Calculated properties

crystal	space group	system	observed	method	result
MoWS₂Se₂	Cm	-	MoWS2Se2 (alloy, P63/mmc): optical gap 1.74 eV (nanostructure, UV-Vis absorbance)	DFT-PBE	calculated minimum direct band gap 1.336 eV
AlBiLa₂O₆	P6̄m2	-	-	DFT (r2SCAN)	calculated density 6.418 g cm⁻³; ⟨dNN⟩ 2.146 Å; lattice parameter along the a axis 3.878 Å; c-axis lattice parameter 12.12 Å; average distance from the Bi site to its 5 nearest neighbors 2.276 Å
InI	Cmcm	at 3 GPa	-	GW (G0W0@PBE)	calculated VBM–CBM gap 1.19 eV
4H-ZnS	-	-	ZnS (zinc blende, F-43m): formation enthalpy -49.2 kcal/mol (298 K)	DFT (r2SCAN)	enthalpy of formation -0.98 eV atom⁻¹